Calculated properties

lead selenide PbSe, 2D slab, ε_yy = +1%, other strain components zero, y in-plane and ⊥ shortest lattice vector by rVV10 -> elastic strain energy 0.618 meV/atom, in-plane uniaxial stress (+ tensile, − compressive) 0.482 N/m
cubic potassium vanadium hydride KVH3 (Pm-3m) by LDA (VWN) -> maximum local spin moment 2.545 Bohr magnetons
tetragonal intermetallic Ru4Pt2NiAl7 (P4mm), at 4 GPa by PET-OMat-S (machine-learned potential) -> average volume per atom 13 Å³ per atom
orthorhombic scandium aluminum indium nitride Sc2AlInN4 (Pmm2), -2.4% (001) biaxial strain by PBEsol -> average volume per atom 11 Å³ per atom
tetragonal lead hafnium niobium oxide Pb2HfNbO6 (P4/mmm), +2.25% (100) biaxial strain, out-of-plane dimension fixed by CHGNet 0.3.0 (machine-learned potential) -> elastic strain energy 14.26 meV/atom, avg. in-plane stress (+ = tension) 7.111 GPa
trigonal WSiGe (P3212), uniaxially strained by +1.5% along [0001] by r2SCAN -> mean transverse normal strain -0.454 %
monoclinic GeSi2C2Sn (Cm), uniaxially strained by -3% along [001] by SCAN -> density of states within about 0.2 eV of the Fermi energy 0.052 states/eV per atom
Al2AsSb (P-4m2) by PBEsol -> C13 46.39 GPa, C33 91.84 GPa, C44 42.20 GPa, Hill-averaged Poisson ratio 0.272, empirical-model Hv 5.010 GPa, aggregate compressional wave velocity V_P 5.145 km/s
orthorhombic InGaSeTe (Fmmm), +0.75% (001) biaxial strain by PBE -> average volume per atom 29 Å³ per atom
cubic intermetallic AuScHg2 (Fm-3m) by PBE -> average volume per atom 20 Å³ per atom
ilmenite-type ZnSnO3 (R-3), +1.5% (0001) biaxial strain by PET-OMat-S (machine-learned potential) -> elastic strain energy 5.197 meV/atom, avg. in-plane stress (+ = tension) 4.698 GPa
W3Mo2N5 (Cm), +1% biaxial strain in the (100) plane by r2SCAN -> longest center-to-vertex distance in the N coordination polyhedron 2.305 angstrom, perpendicular strain ε_⊥ along the (100) normal -0.874 %
cubic BaF2 (Fm-3m) by SevenNet-0 (machine-learned potential) -> average volume per atom 21 Å³ per atom; vs lab value: volume = 19.86 Å³/atom (diffraction)
HgZn3S4 (P3m1) by SCAN (remark: doubtful: it includes the strain energy of another functional's geometry) -> formation energy per atom -0.8 eV atom⁻¹
trigonal SnSSe (P3m1) by PBE+D3(BJ) -> average volume per atom 23 Å³ per atom
rhombohedral zirconium titanium nitride ZrTiN2 (R-3m) by TPSS -> density of states within about 0.2 eV of the Fermi energy 0.404 states/eV per atom
monoclinic copper zinc oxide CuZn2O3 (Cm) by PBEsol -> maximum local spin moment 0.255 Bohr magnetons
tetragonal MoGeO4 (I-4m2) by LDA -> ρ 5.621 g/cm^3, ⟨d_NN⟩ 1.916 angstrom, unit cell dimension a 3.750 angstrom, length of lattice vector c 9.771 angstrom, Mo-site bond length averaged over the 6 nearest neighbours 1.973 angstrom
monoclinic intermetallic AgAl3 (C2/m), -0.8% (001) biaxial strain by PBEsol (remark: doubtful: the k-mesh, or the interpolation on it, may be too coarse) -> density of states within about 0.2 eV of the Fermi energy 0.328 states/eV per atom
monoclinic Cd7SSe2Te4 (Cm), -1.6% (001) biaxial strain by PBE -> average volume per atom 32 Å³ per atom
hexagonal BN (P-6m2), +1.5% (0001) biaxial strain by GW (G₀W₀@PBE) -> calculated smallest direct gap 5.957 eV; vs lab value: BN (hexagonal (layered), P63/mmc): smallest direct gap = 6.42 eV (film, 300 K, photocurrent excitation spectroscopy)
trigonal Hg2SSe (P3m1) by PBE (remark: doubtful) -> arithmetic mean of the Voigt and Reuss shear moduli 13.77 GPa, Hill-averaged Young's modulus 37.53 GPa, C11 64.56 GPa, C12 39.93 GPa, C13 30.89 GPa, C33 76.92 GPa
rock-salt BaSe (Fm-3m), +1.6% (001) biaxial strain by PBE -> calculated E_g 2.0 eV; vs lab value: unstrained BaSe (NaCl structure, Fm-3m): band gap = 3.42 eV (2 K, indirect, X-Gamma)
A15 V3Ge (Pm-3n) by LDA -> density of states within about 0.2 eV of the Fermi energy 1.563 states/eV per atom
3R-MoS2, uniaxially strained by +2% along [0001] by PBE+D3(BJ) -> calculated E_g 0.9 eV
antifluorite Be2Si by PBEsol -> calculated E_g 0.0 eV
BaV3O7 (Pmmn) by PBE+U -> magnetic moment 0.3 μB per atom
CdRh2O4 (Fd-3m) by PET-OMat-S+D3(BJ) (machine-learned potential) -> average volume per atom 12 Å³ per atom
delafossite YCuO2 (R-3m), uniaxially strained by +0.5% along [0001] by PBEsol -> elastic strain energy 0.258 meV/atom, σ (uniaxial, tension positive) 1.099 GPa
tetragonal intermetallic SrCaRe2Bi4 (P4mm) by LDA -> calculated E_g 0.0 eV
trigonal cadmium mercury selenide Cd7HgSe8 (P3m1) by PBE -> formation energy per atom -0.6 eV atom⁻¹
CuPt-ordered Ga2AsSb (R3m), +2.4% (11-20) biaxial strain, out-of-plane dimension fixed by PBEsol -> density of states within about 0.2 eV of the Fermi energy 0.036 states/eV per atom, elastic strain energy 11.89 meV/atom, avg. in-plane stress (+ = tension) 3.069 GPa